DFT results

r2SCAN+rVV10 run on ordered Cs0.8K0.2Br in R-3m, no. 166 finished: net magnetic moment μ = 0.00 μB per atom
r2SCAN+rVV10 run on NaScZr2Se6 in P-31m, no. 162 finished: V/N = 26.6 Å³ per atom
r2SCAN meta-GGA run on Sr2Au3Cd14 in R-3m, no. 166 finished: mass density = 9.10 g/cm3, ΔE vs. competing phases = -3 meV/atom, cohesive energy = 1.79 eV atom⁻¹, Fermi-level density of states = 0.33 per eV per atom
r2SCAN meta-GGA run on ZrTa3N2 in Pc, no. 7 finished: V/N = 13.8 Å³ per atom
r2SCAN meta-GGA run on Sc2WOs3 in P63/mmc, no. 194 finished: net magnetic moment μ = 0.00 μB per atom
GGA-PBE run on Cs2NbTe3 in C2/m finished: net magnetic moment μ = 0.00 μB per atom
r2SCAN meta-GGA run on LiMnN in P4/nmm, no. 129 finished: ΔE vs. competing phases = 51 meV/atom
r2SCAN meta-GGA run on Cr3MoSe6 in R-3, no. 148 finished: theoretical bandgap energy = 0.32 eV
r2SCAN+U+rVV10 run on Mn2GeO5 in Cc, no. 9 finished: V/N = 10.1 Å³ per atom
r2SCAN meta-GGA run on MnCo5Be2 in R-3m, no. 166 finished: mass density = 7.54 g/cm3, cohesive energy = 4.40 eV atom⁻¹, Fermi-level density of states = 0.67 per eV per atom
r2SCAN meta-GGA run on LuZr5Ga4 in P4/m, no. 83 finished: V/N = 20.4 Å³ per atom
GGA-PBE run on MoCrCo2B6 in Amm2, no. 38, spin-paired calculation finished: mass density = 6.83 g/cm3, cohesive energy = 6.16 eV atom⁻¹, Fermi-level density of states = 0.49 per eV per atom
r2SCAN+U run on Cr2OsO6 in P42/mnm finished: mass density = 7.12 g/cm3, Fermi-level density of states = 0.361 per eV per atom
r2SCAN+rVV10 run on NaAs2F7 in Imm2, no. 44 finished: mass density = 3.76 g/cm3, ΔE vs. competing phases = 19 meV/atom, cohesive energy = 3.78 eV atom⁻¹
r2SCAN meta-GGA run on NdOH in P21/m, no. 11 (remark: 4f moments left out) finished: net magnetic moment μ = 0.00 μB per atom
r2SCAN+rVV10 run on CsFeSe2 in C2/c, no. 15 finished: theoretical E_g^dir = 1.38 eV
GGA-PBE run on Nb4Ru in I4/m finished: mass density = 9.14 g/cm3, cohesive energy = 7.12 eV atom⁻¹, Fermi-level density of states = 0.67 per eV per atom
HSE06+D3 run on bismuth thiobromide in Pnma, no. 62 finished: formation energy = -0.62 eV atom⁻¹ [expt.: formation enthalpy = -168 kJ/mol, or -0.581 eV per atom (give or take 0.02, at 298 K, from decomposition pressures)]
r2SCAN meta-GGA run on Th2Ir5B4 in Fmmm finished: mass density = 15.46 g/cm3, ΔE vs. competing phases = 23 meV/atom, cohesive energy = 7.33 eV atom⁻¹, Fermi-level density of states = 0.26 per eV per atom
GGA-PBE run on La2Mg in I4/mmm, no. 139 finished: largest site-resolved magnetic moment = 0.12 μB, spontaneous magnetization = 0.05 T, magnitude of the spin polarization at the Fermi level = 8 %, energy of the lowest non-ferromagnetic order relative to the ferromagnetic state = 2 meV per magnetic atom
GGA-PBE run on ZnCr2O4 in Fd-3m finished: V/N = 10.5 Å³ per atom [expt.: volume = 10.32 Å³/atom (298 K, diffraction)]
RPBE against the same mixture run on Al4SiC4 in P63mc, no. 186, compare: mixture finished: E_RPBE(compound) − E_RPBE(competing-phase mixture) = 49 meV/atom
r2SCAN+rVV10 run on LiPdPtZn in I4/mmm, no. 139 finished: formation energy = -0.60 eV atom⁻¹
r2SCAN meta-GGA run on potassium aluminium tetrafluoride in P2/c, no. 13 finished: net magnetic moment μ = 0.00 μB per atom